{"compound": "Ga2Se2Te", "space_group": "I41md", "system": "+4.5% isotropic strain within the (100) plane", "method": "r2SCAN", "c lattice constant [Å]": 11.31, "ρ [g/cm3]": 4.497, "average distance from each atom to its closest neighbor [Å]": 2.485, "shortest Te–X distance (X in the first shell) [Å]": 2.559, "maximum first-shell bond length around tellurium [Å]": 2.598, "(100) out-of-plane strain [%]": -1.504, "measured": "unstrained Ga2Se2Te (I41md): a = 7.261, c = 10.72 Å (diffraction)"}